Compound	Symmetry	System	Functional	Remark	Result	lab value
trigonal CaI2	P-3m1	-	HSE06+D3	-	calculated least direct gap 5.24 eV	-
monoclinic CsBa2SnS4Cl	P2_1/c	-	r2SCAN	-	lattice constant a 10.038 Å; lattice constant c 12.678 Å; cell angle β 90.89 degrees	-
anatase TiO2	I4_1/amd	-	RPBE	-	volume 11.9 Å³ per atom	volume = 11.36 Å³/atom (diffraction)
orthorhombic Mo2BC	Cmcm	-	revPBE+D3	-	elastic constant C33 610 GPa; elastic constant C44 190 GPa; elastic constant C66 195 GPa	-
pyrochlore Y2Ti2O7	Fd-3m	-	r2SCAN	-	calculated least direct gap 3.30 eV	-
cotunnite-type SrH2	Pnma	-	vdW-DF3-opt2	-	volume 14.5 Å³ per atom	volume = 14.93 Å³/atom (293 K, diffraction)
1T-HfTe2	P-3m1	-	PBEsol	-	lattice constant a 3.877 Å; lattice constant c 6.635 Å	a = 3.951, c = 6.658 Å
orthorhombic Ba2In2Se5	Pbca	-	LDA	-	formation energy -1.27 eV per atom	-
brucite Mg(OH)2	-	-	HSEsol	without LO-TO splitting	highest zone-center phonon 3864 cm⁻¹	highest zone-centre phonon = 3698 cm⁻¹ (brucite, A2u O-H stretch, IR-active)
spinel Yb2CdS4	-	-	r2SCAN	-	cohesive energy 4.10 eV per atom	-
Cu2SnS3	Cc	-	HSEsol	-	lattice constant a 6.596 Å; lattice constant b 11.431 Å; lattice constant c 6.614 Å; cell angle β 109.53 degrees	a = 6.653, b = 11.537, c = 6.665 Å (single crystal, single-crystal X-ray diffraction, on the paper's own axes)
zincblende BP	-	-	r²SCANh	-	formation energy -0.50 eV per atom	formation enthalpy = -115.5 kJ/mol (298 K, fluorine combustion calorimetry)
hexagonal W5B21	P6_3/m	-	revTPSS	-	isotropic shear modulus 254 GPa; isotropic Young's modulus 593 GPa; isotropic Poisson's ratio 0.167	-
rhombohedral CrBr3	R-3	-	r²SCAN+rVV10	-	spin moment of Cr 2.85 μB	ordered moment = 2.83 μB (rhombohedral BiI3 type, for Cr, polarized neutron diffraction)
orthorhombic CuGeO3	Pmma	-	PBE	-	lattice constant a 9.247 Å; lattice constant b 2.986 Å; lattice constant c 5.090 Å	a = 4.81, b = 8.47, c = 2.941 Å (orthorhombic uniform (undistorted) phase, 300 K, Pbmm setting, diffraction, on the paper's own axes)
alpha-Rh2O3	-	-	HSE06+D3	-	calculated least direct gap 2.76 eV	Rh2O3 (III, Pbca): band gap = 1.2 eV
CaTa4O11	P6322	-	PBE+D3	-	electronic permittivity 5.14	-
SiS2-type BeBr2	-	-	AM05	it relaxed far from the starting structure	calculated least direct gap 5.62 eV	-
NaCl-type DyAs	-	-	BEEF-vdW	-	formation energy -1.51 eV per atom	formation enthalpy = -78.1 kcal/mol (NaCl structure)
ferrosilite (FeSiO3)	Pbca	-	r2SCAN	in its own antiferromagnetic order	magnetic moment 0.00 μB per atom	-
tetragonal La5Si3	I4/mcm	-	B3LYP	-	spin moment of La 0.10 μB	-
monoclinic Li2WO3(TeO3)	P2_1/c	r2SCAN-optimized structure	r²SCAN0	-	calculated least direct gap 5.93 eV	-
hcp Ho	P63/mmc	-	vdW-DF3-opt2	-	volume 29.9 Å³ per atom	volume = 31.12 Å³/atom (diffraction)
cubic Mg2Sn	-	-	PBEsol	-	elastic constant C33 77.7 GPa; elastic constant C44 33.4 GPa; elastic constant C66 33.4 GPa	C44 = 36.6 GPa (sound velocities)
orthorhombic VOCl	Pmmn	-	HSE06+D3	-	calculated band gap 3.00 eV	band gap = 2.0 eV (orthorhombic layered oxyhalide (FeOCl type), optical absorption)
tetragonal NaAlGe	P4/nmm	-	MS2	-	lattice constant a 4.137 Å; lattice constant c 7.353 Å	a = 4.163, c = 7.415 Å (anti-PbFCl type, tetragonal, XRD)
Cd2SiO4	Fddd	-	vdW-DF-cx	-	formation energy -1.91 eV per atom	-
chalcopyrite AgInS2	I-42d	-	r²SCAN+rVV10	-	volume 24.2 Å³ per atom	volume = 24.16 Å³/atom (diffraction)
monteponite (CdO)	-	-	LAK	-	lattice constant a 4.774 Å	a = 4.689 Å (cubic, 300 K)
B3 BeTe	-	r2SCAN-optimized structure	LC-ωPBE	-	calculated least direct gap 9.06 eV	smallest direct gap = 4.1 eV (zinc blende, 300 K, optical reflection)
orthorhombic Cr3C2	Pnma	-	PBEsol	-	spin moment of Cr 0.00 μB; spin moment of C 0.00 μB	-
NiWO4	P2/c	-	HSE06+D3	D3 may have made this false; the highest polar mode's	TO phonon at Γ 893 cm⁻¹	-